Computed values

compound	space group	system	measured	functional	remark	result
CuGe₂As₃	Imm2	-	-	PBEsol	-	lowest optical phonon at the zone centre (negative if imaginary) 63.42 cm⁻¹
NdH₂O₂Cl	P2₁/m	-	a = 6.213, b = 3.876, c = 6.821 Å (neutron and X-ray diffraction, on the paper's own axes)	PBEsol	-	lattice constant a 6.107 Å; lattice constant b 3.825 Å; lattice constant c 6.698 Å
Al₆RhIrNb₄	P3̄m1	-	-	SCAN	-	density of states within about 0.4 eV of the Fermi level 0.521 states/eV per atom
TaMo3	P4/mmm	-	-	r²SCAN+D3(BJ)-ATM+SOC	-	density of states within about 0.4 eV of the Fermi level 0.477 states/eV per atom
TlZnCl3	C2/m	-	-	r²SCAN+SOC	doubtful	hole mass (harmonic mean over directions) 1.598 m_e
L12 Pt3In	Pm-3m	Fe substituting for In, 1 in 8	-	LDA	doubtful: it includes the strain energy of another functional's geometry	substitution energy 2.43 eV
Zr4AsS5	C2/m	-	-	r²SCAN+D3(BJ)-ATM	-	computed band gap 0.00 eV
SnGe₂Si₃N₈	R3̄m	neutral Ge-on-Si antisite, pure-element reservoirs, 28-atom supercell	-	PET-OMAD-S+D3(BJ) (machine-learned potential)	-	formation energy 2.55 eV
Rh₆LaSi₃Sb	P6̄m2	neutral vacant Si site, cell size N_atoms = 33	-	r2SCAN	-	density of states within about 0.4 eV of the Fermi level 0.414 states/eV per atom
Al₅Ni₂Ti₄	P2/m	-	-	HSEsol	-	volume 15.0 Å³ per atom
Pt₆Ba₂GeAs	R3̄m	(112̄0) surface plane, t_film = 10.0 Å	-	PBEsol	-	work function 4.36 eV
Fe₆MnGe	P6̄m2	Al substituting for Fe (site 2 of 2), 1-in-18 replacement	-	PBEsol	doubtful	lattice constant a 4.988 Å; lattice constant c 4.021 Å; mean distance from the doped site to its 12 nearest neighbours 2.525 Å; change in volume per atom 1.764 %